Computed values

LaAgO2 [P2/c, No. 13] by HSE06 => computed lowest direct bandgap 3.01 eV, ρ 6.32 g/cm3, signed distance to the hull of all other phases (positive above) 34 meV atom⁻¹
V3SiB6O12NI [I-4c2, No. 120] by r²SCAN+U => computed lowest direct bandgap 1.69 eV
VS2 (vanadium disulfide) [I-42d, No. 122] by HSE06 => computed lowest direct bandgap 1.00 eV
Pb2SnGeTe4 [Cm, No. 8] by HSE06 => computed lowest direct bandgap 0.79 eV
tetragonal Sr2MgTeO6 by PBE0 => computed lowest direct bandgap 5.47 eV, ρ 5.66 g/cm3, signed distance to the hull of all other phases (positive above) -53 meV atom⁻¹
Te4Se [P3121, No. 152] by HSE06 => computed lowest direct bandgap 0.83 eV
In6MoO12 [R-3, No. 148] by HSE06 => computed lowest direct bandgap 3.82 eV, computed band gap with SOC 3.74 eV, ρ 6.98 g/cm3
ZnAlNOF6 [Pnma, No. 62] by HSE06+D3 => computed lowest direct bandgap 4.35 eV, ρ 3.25 g/cm3, signed distance to the hull of all other phases (positive above) -2 meV atom⁻¹
B6TeO12 [R-3] by HSE06 => computed lowest direct bandgap 5.92 eV
Ru2TiSi [Fm-3m, No. 225] by r²SCAN => computed lowest direct bandgap 0.70 eV
ZnTa2O6 (zinc tantalate) [Pbcn, No. 60] by HSE06 => computed lowest direct bandgap 4.78 eV, ρ 8.50 g/cm3, signed distance to the hull of all other phases (positive above) -5 meV atom⁻¹ [experiment: band gap = 4.36 eV]
CdAl2Te4 [Pmm2, No. 25] by HSE06 => computed lowest direct bandgap 1.42 eV
BiSb3Te6 [R-3m, No. 166] by HSE06 => computed lowest direct bandgap 0.52 eV [experiment: BiSb3Te6 (alloy, R-3m): band gap = 0.17 eV (FTIR absorption edge)]
BaIn4Te7 [P4/mbm, No. 127] by HSE06 => computed lowest direct bandgap 0.66 eV, computed band gap with SOC 0.48 eV
CdZnInOF5 [Pca21, No. 29] by HSE06 => computed lowest direct bandgap 3.11 eV
La2Si2O7 [C2/m] by HSE06 => computed lowest direct bandgap 6.30 eV, computed band gap with SOC 6.22 eV
zinc blende Ge0.5Si0.5 by HSE06 => computed lowest direct bandgap 2.50 eV, computed band gap with SOC 1.04 eV, ρ 3.91 g/cm3, signed distance to the hull of all other phases (positive above) 18 meV atom⁻¹ [experiment: Ge0.5Si0.5 (alloy, amorphous): optical gap = 1.43 eV (film, hydrogenated a-Si,Ge:H, about 50 at.% Ge, magnetron sputtered, Tauc plot)]
B4O3N2 [P1, No. 1] by HSE06 => computed lowest direct bandgap 6.26 eV
ZnGa4P4S [R3m] by HSE06 => computed lowest direct bandgap 1.36 eV
PbCuCrS3 [Pnma] by r²SCAN+rVV10 => computed lowest direct bandgap 0.89 eV
Al2Te3 (aluminium telluride) [P31, No. 144] by HSE06 => computed lowest direct bandgap 2.25 eV, computed band gap with SOC 1.96 eV, ρ 4.49 g/cm3, signed distance to the hull of all other phases (positive above) 20 meV atom⁻¹ [experiment: Al2Te3 (hexagonal, P63mc): band gap = 2.3 eV, density = 4.5 g/cm³; Al2Te3 (phase not stated): band gap = 2.5 eV]
FeTe (iron monotelluride) [I-4m2, No. 119] by HSE06 => computed lowest direct bandgap 2.48 eV
CaNbO2N [Pmc21] by HSE06 => computed lowest direct bandgap 2.79 eV
Ba4YBi2NbO12 [P2/m, No. 10] by HSE06 => computed lowest direct bandgap 2.57 eV